Calculated properties

Calculations on Zn₅MgSe₃Te₃ [P3m1] (+3.38% shear, axes [112̄0] and [0001]) with GGA-PBEsol yield a directionally averaged hole effective mass (harmonic mean) of 0.240 mₑ, a strain energy per atom of 1.566 meV per atom and a shearing stress (τ) of 0.571 GPa.

Calculations on Sb₄Bi₃Br₃ [C2/m] (at 4 GPa) with GGA-PBE yield a calculated band gap E_g of 0.00 eV.

Calculations on TiCoSi [P-62m] (-4.5% biaxial strain in the (0001) plane) with PET-OMat-S (machine-learned potential) yield a strain energy per atom of 48.50 meV per atom and a half-trace of the in-plane stress tensor (compression negative) of -14.39 GPa.

Calculations on Ni₂CoFe [F4̄3m] with MACE-MPA-0 (machine-learned potential) yield a softest optical mode frequency at q = 0 (negative if unstable) of 179.9 1/cm.

Calculations on HfTiGe2O8 [Pm] with GGA-PBE (remark: doubtful) yield a directionally averaged hole effective mass (harmonic mean) of 3.369 mₑ.

With WC, we obtain for C11b Pd₂Hf a softest optical mode frequency at q = 0 (negative if unstable) of 136.4 1/cm.

Calculations on Al₂AgNi [R3̄m] with GGA-PBE (remark: doubtful) yield a DOS near E_F (about ±0.2 eV) of 0.354 states/eV per atom.

With GGA-PBEsol, we obtain for perovskite BiSrO₃ (+3% equibiaxial strain in (001)) (remark: doubtful) a directionally averaged hole effective mass (harmonic mean) of 0.956 mₑ.

With GGA-PBE, we obtain for YC₂ [P6/mmm] (remark: doubtful) a Fermi-surface average of v_F of 6.439 10⁵ m/s.

With PET-OMAD-S+D3(BJ) (machine-learned potential), we obtain for InGaAl2N4 [Pm] (+0.75% uniaxial strain along [100]) a strain energy per atom of 0.594 meV per atom and a tension-positive uniaxial stress of 2.187 GPa.

With r2SCAN+rVV10, we obtain for Si₄C₃Ge [R3m] a calculated band gap E_g of 0.00 eV.

With r²SCAN, we obtain for In₆PAs₄Sb [P3m1] (remark: doubtful: it includes the strain energy of another functional's geometry) a formation enthalpy of -0.34 eV atom⁻¹.

Calculations on Al₂GaN₂P [P2₁] with PBEsol+D3 (remark: doubtful) yield a conduction-band effective mass of 0.23 mₑ.

With rev-vdW-DF2, we obtain for a sheet of MoTe2 (+1% biaxial strain in its plane) a conduction-band effective mass of 0.53 mₑ.

Calculations on ZnMg₇Se₆Te₂ [Amm2] with PET-OMat-S (machine-learned potential) (remark: without LO-TO splitting) yield a highest phonon wavenumber at q = 0 (without LO–TO splitting) of 306 1/cm.

Calculations on W2MoO9 [Cmmm] (+3% uniaxial strain along [001], other dimensions held) with GGA-PBE (remark: doubtful: the gap is so narrow that the bands may be inverted) yield a directionally averaged hole effective mass (harmonic mean) of 1.838 mₑ.

Calculations on NbLiO₃ [C2/c] with GGA-PBE yield a calculated band gap E_g of 3.62 eV. When NbLiO3 (R3c) is measured, the optical gap is 3.81 eV (powder, direct allowed Tauc fit, UV-Visible Tauc plot).

Calculations on Ta₂O₅ [I4/mmm] (at 2.5 GPa) with SCAN yield a calculated smallest valence-to-conduction band gap at the same k-point of 2.076 eV. Experiment gives Ta2O5 (Amm2) at ambient pressure a band gap of 4.0 eV (powder, diffuse reflectance).

With GW (G0W0 from PBE), we obtain for ordered Si₀.₅Ge₀.₅ [P3m1] (-0.8% equibiaxial strain in (0001)) a calculated band gap E_g of 0.73 eV. In the lab, Si0.5Ge0.5 (alloy, amorphous) shows an optical gap of 1.43 eV (film, hydrogenated a-Si,Ge:H, about 50 at.% Ge, magnetron sputtered, Tauc plot).

Calculations on alpha-cristobalite-like CO₂ with LDA yield a mean atomic volume of 7.3 Å^3/atom. In the lab, CO2 (Pa-3) shows a volume of 14.82 Å³/atom (150 K, diffraction).

Calculations on ordered Sn₀.₁Ge₀.₇Si₀.₂ [R3m] (+1.5% equibiaxial strain in (0001)) with vdW-DF (remark: doubtful) yield a DOS near E_F (about ±0.2 eV) of 0.030 states/eV per atom.

Calculations on a two-dimensional crystal of TiSSe with GGA-PBEsol (remark: doubtful: it includes the strain energy of another functional's geometry) yield a formation enthalpy of -1.23 eV atom⁻¹.

Calculations on CsCl-type RbBr [Pm-3m] (on the lattice of CsBr) with PBE+D3(BJ) yield a calculated band gap E_g of 3.69 eV. As measured, unstrained RbBr (rocksalt, Fm-3m) has a band gap of 7.4 eV.

Calculations on ordered Sn₀.₅Si₀.₅O₂ [R3̄m] (at 2 GPa) with HSE06@PBE yield a calculated band gap E_g of 4.90 eV.

With GGA-PBE, we obtain for Zr₃Si₅C₈ [P3m1] ([0001] axis strained by +2%, remaining dimensions unchanged) a conduction-band effective mass of 0.85 mₑ.

Calculations on Fe4S3F5 [Cmcm] with GGA-PBEsol (remark: not the ground state) yield a DOS near E_F (about ±0.4 eV) of 0.744 states/eV per atom, an electron spin polarization in an energy window around E_F of -71.96 % and a highest spin moment of any atom of 3.509 μB.

Calculations on CsCl-type AlFe with GGA-PBEsol yield a ρ_calc of 5.966 g/cm3, a ⟨d_NN⟩ of 2.465 Å, a unit-cell edge length a of 2.846 Å and a mean Fe-site bond distance (CN = 8) of 2.465 Å. Measurements on it find a density of 5.56 g/cm³ and a = 2.909 Å (CsCl type).

Calculations on CuSn5O6 [P4mm] (+1.2% biaxial strain in the (001) plane) with LDA yield a mean atomic volume of 16.2 Å^3/atom.

With r2SCAN+rVV10, we obtain for Co₇PtGe₇Si [Cm] (-2% equibiaxial strain in (010)) a calculated band gap E_g of 0.00 eV.

Calculations on rock-salt HfN with GGA-PBEsol yield a DOS near E_F (about ±0.2 eV) of 0.301 states/eV per atom, a Fermi-surface average of v_F of 10.96 10⁵ m/s, a Hill-averaged shear modulus G_H of 173.1 GPa, a Young's modulus (Voigt–Reuss–Hill average) of 434.1 GPa, a single-crystal elastic constant C11 of 655.7 GPa and a single-crystal elastic constant C12 of 112.7 GPa. As measured, HfN (Fm-3m) has a shear modulus of 141 GPa (isotropic average), a Young's modulus of 530 GPa (fcc), a C11 of 679 GPa (rock salt) and a C12 of 119 GPa (rock salt).

Calculations on a sheet of GeSb2Se2Te2 (+0.75% uniaxial strain along a shortest lattice vector) with LAK (remark: doubtful) yield a VBM depth below vacuum of 5.70 eV.

With rigid-ion Morse (force field), we obtain for t-ZrO₂ (remark: doubtful: this method may have relaxed the cell to another structure than the given one) a mean atomic volume of 11.0 Å^3/atom. Experiment gives it a volume of 11.13 Å³/atom (diffraction).